Computed values

crystal  symmetry  system  theory  remark  result  observed
orthorhombic CrRuCe  Imma  -  PET-OMat-S (machine-learned potential)  not the ground state  formation energy from the elements -0.08 eV/atom  -
rhombohedral Al5Ga3P7As  R3m  -  DFT-PBEsol  -  average electron effective mass 0.35 mₑ  -
Au8InSn2  C2/m  -  DFT-PBEsol  -  near-Fermi-level density of states (DOS, window half-width ≈ 0.4 eV) 0.335 states/eV per atom  -
Zr3ZnP  Cmcm  -  DFT (r2SCAN)  doubtful: it relaxed to a cell whose proportions differ from the given one's by over 8%  Debye temperature from elastic wave velocities 333.8 K  -
cubic InCuIrTi  F-43m  +1.6% biaxial strain in the (111) plane  DFT-PBEsol  -  near-Fermi-level density of states (DOS, window half-width ≈ 0.2 eV) 0.854 states/eV per atom; Fermi velocity averaged over the Fermi surface 2.837 10⁵ m/s; E_strain 6.389 meV per atom; mean in-plane stress σ∥ (positive = tensile) 4.296 GPa  -
Hf2Ir2Co2InSn  P-4m2  on the lattice of Hf2Ir2Co2ZnIn  WC  -  total magnetic moment per atom 0.37 μB per atom  -
tetragonal TiCdK2O4  I-4  +2.25% shear strain between [001] and [110]  r2SCAN+D3(BJ)-ATM  -  calculated electronic band gap 3.56 eV  -
triclinic AlPO2Se2  P1  -  hybrid DFT (HSE06)  -  calculated direct band gap 3.868 eV; harmonic average of the effective mass of holes over crystal directions 1.089 mₑ; shear modulus (VRH average) 18.89 GPa; Young's modulus E in the Hill approximation 45.42 GPa; Poisson's ratio (Voigt–Reuss–Hill average) 0.202; longitudinal wave velocity of the polycrystalline aggregate 4.000 km/s  -
orthorhombic S8O  Pca2_1  at 8 GPa  r2SCAN+D3(BJ)  -  cell volume per atom 17.6 Å³ per atom  S8O (Pca21) at ambient pressure: volume 23.66 Å³/atom (diffraction)
orthorhombic Pb2InYO7  Imma  on the lattice of YInRu2O7  DFT (r2SCAN)  -  mean distance to the closest neighbouring atom 2.089 Å; Pb-site bond length averaged over the 6 nearest neighbours 2.065 Å  -
rhombohedral Pd4Ni3Co  R3m  -  MACE-MPA-0 (machine-learned potential)  -  bulk modulus B0 176 GPa  -
orthorhombic Y2MgO4  Cmce  -  hybrid DFT (HSE06)  -  calculated electronic band gap 5.73 eV  -
monoclinic BiSe2  C2/m  -0.75% biaxial strain in the (001) plane  r2SCAN+D3(BJ)  doubtful  average electron effective mass 0.30 mₑ  -
cubic Rh7Ti  Fm-3m  -1% biaxial strain in the (110) plane  SevenNet-l3i5 (machine-learned potential)  -  cell volume per atom 14.1 Å³ per atom  -
rhombohedral Al2In2Sc3N7  R3m  -  r2SCAN+D3(BJ)-ATM  -  average electron effective mass 0.50 mₑ  -
trigonal Zn4Mg2SeTe5  P3m1  on the lattice of Cd2Zn4SeTe5  DFT-PBEsol  -  c33 84.55 GPa; c44 13.81 GPa; Poisson's ratio (Voigt–Reuss–Hill average) 0.323; longitudinal wave velocity of the polycrystalline aggregate 3.725 km/s; transverse sound velocity vt of the polycrystalline aggregate 1.906 km/s; Debye temperature from elastic wave velocities 207.4 K  -
Y4Au4SiGe3  Cm  +2.4% biaxial strain in the (010) plane  MACE-MPA-0 (machine-learned potential)  -  E_strain 10.07 meV per atom; mean in-plane stress σ∥ (positive = tensile) 3.072 GPa  -
monoclinic PbSnGe3Si  Cc  -  r2SCAN-L  -  near-Fermi-level density of states (DOS, window half-width ≈ 0.4 eV) 0.068 states/eV per atom  -
PdPt5Ge3  Amm2  -  DFT-PBEsol  -  near-Fermi-level density of states (DOS, window half-width ≈ 0.2 eV) 0.211 states/eV per atom  -
trigonal CuRuF6  P-31c  -  DFT-PBEsol  -  c44 18.65 GPa; maximum spin magnetic moment on a single atom 1.447 μ_B; Poisson's ratio (Voigt–Reuss–Hill average) 0.273; longitudinal wave velocity of the polycrystalline aggregate 3.685 km/s; transverse sound velocity vt of the polycrystalline aggregate 2.059 km/s; Debye temperature from elastic wave velocities 296.6 K  -
TaFe4Hg  F-43m  on the lattice of TaFe4Zn  DFT (r2SCAN)  -  c44 129.7 GPa; maximum spin magnetic moment on a single atom 2.238 μ_B; Poisson's ratio (Voigt–Reuss–Hill average) 0.281; longitudinal wave velocity of the polycrystalline aggregate 5.325 km/s; transverse sound velocity vt of the polycrystalline aggregate 2.939 km/s; Debye temperature from elastic wave velocities 417.7 K  -
rhombohedral Cd2Hg2MgTe5  R3m  -  DFT (r2SCAN)  -  formation energy from the elements -0.51 eV/atom  -
triclinic C28H12F4N4O2S2  P-1  at 1 GPa  r2SCAN+D3(BJ)  doubtful: two programs disagree under rVV10  harmonic average of the effective mass of holes over crystal directions 1.246 mₑ  -
TiRu3  Pm-3m  -  HISS  doubtful  shear modulus (VRH average) 126.4 GPa; Poisson's ratio (Voigt–Reuss–Hill average) 0.314; longitudinal wave velocity of the polycrystalline aggregate 6.600 km/s; transverse sound velocity vt of the polycrystalline aggregate 3.436 km/s; Debye temperature from elastic wave velocities 479.4 K  -
trigonal PtSSe  P3m1  -0.5% uniaxial strain along [11-20]  rev-vdW-DF2  -  near-Fermi-level density of states (DOS, window half-width ≈ 0.4 eV) 0.259 states/eV per atom; E_strain 0.173 meV per atom; tension-positive uniaxial stress -0.639 GPa  -
Al5GaP5As  Pmm2  +4.5% shear strain between [001] and [010]  GFN1-xTB (tight binding)  -  E_strain 6.364 meV per atom; shear stress τ 2.109 GPa  -
spinel Cr2CdSe4  Fd-3m  -  HSE03  -  maximum spin magnetic moment on a single atom 3.141 μ_B  -
COTe  R3m  at 0.5 GPa  r2SCAN+D3(BJ)  -  harmonic average of the effective mass of holes over crystal directions 1.351 mₑ  -
cubic TaSn2ScO6  Fm-3m  -  BEEF-vdW  -  calculated electronic band gap 2.03 eV  -
tetragonal Al2AuSrGe  I4mm  at 1.5 GPa  hybrid DFT (HSE06)  -  calculated electronic band gap 0.00 eV  -
rhombohedral Hg3Cd2S3Se2  R-3m  -  MS2  -  calculated electronic band gap 0.00 eV  -
cubic BiScCa2O6  Fm-3m  -  LAK  -  calculated electronic band gap 3.00 eV  -